C9H10AgNO3 (P21): theory against experiment

Volume. Calculations give 9.41 Å³/atom with r²SCAN+rVV10. In the lab it is 9.87 Å³/atom (296 K, diffraction).